Computed values

- monoclinic YGaAl2N4 (space group #8): PET-OMAD-S (machine-learned potential) volume 12.4 Å³/atom
- CdHg2ZnS3Se (space group Pm): mBJ directionally averaged hole effective mass (harmonic mean) 0.452 mₑ
- rhombohedral SiB (space group #160), on the lattice of AlB: r2SCAN+SOC DOS within ~0.2 eV of E_F 0.245 states/eV per atom, ⟨v_F⟩ 13.19 10⁵ m/s
- cubic ScNbCo4 (space group #216), -1% biaxial strain in the (110) plane: PET-OMat-S (machine-learned potential) min. optical phonon freq. at Γ (imag. as negative) 102.6 cm^-1
- ZnSnS3 (space group R-3): PBEsol bulk modulus B_0 35 GPa
- tetragonal Fr2RhF5 (space group #123), -1% biaxial strain in the (001) plane: r2SCAN strain perpendicular to the (001) plane 0.280 %
- HfSiO4 (space group I41/amd), +3% biaxial strain in the (001) plane: r2SCAN a-axis length 6.779 Å, lattice parameter c 5.873 Å, D_calc 6.658 g/cm³, mean distance to the closest neighbouring atom 1.725 Å, smallest first-neighbour distance of hafnium 2.194 Å, maximum first-shell bond length around hafnium 2.237 Å; vs measured: unstrained HfSiO4 (zircon type (hafnon), I41/amd): a = 6.573 Å (synthetic), density 6.97 g/cm³ (synthetic)
- trigonal Zn2Hg2SeTe3 (space group #156), -0.8% biaxial strain in the (10-10) plane: HSE06 calculated band-gap energy 0.38 eV
- Na2SnCl6 (space group P-31m): r2SCAN calculated band-gap energy 2.92 eV
- trigonal In3GaAl2P6 (space group #156): SCAN0 calculated band-gap energy 2.60 eV
- hexagonal Rh3Cd (space group #194): PET-MAD-S 1.6 (machine-learned potential) (remark: without LO-TO splitting) highest phonon wavenumber at q = 0 (without LO–TO splitting) 223 cm^-1
- tetragonal Ga4AlN5 (space group #82): HSE06 calculated E_g^dir 3.501 eV; vs measured: Al0.2Ga0.8N (alloy, P63mc): band gap 3.81 eV (film, photoluminescence peak)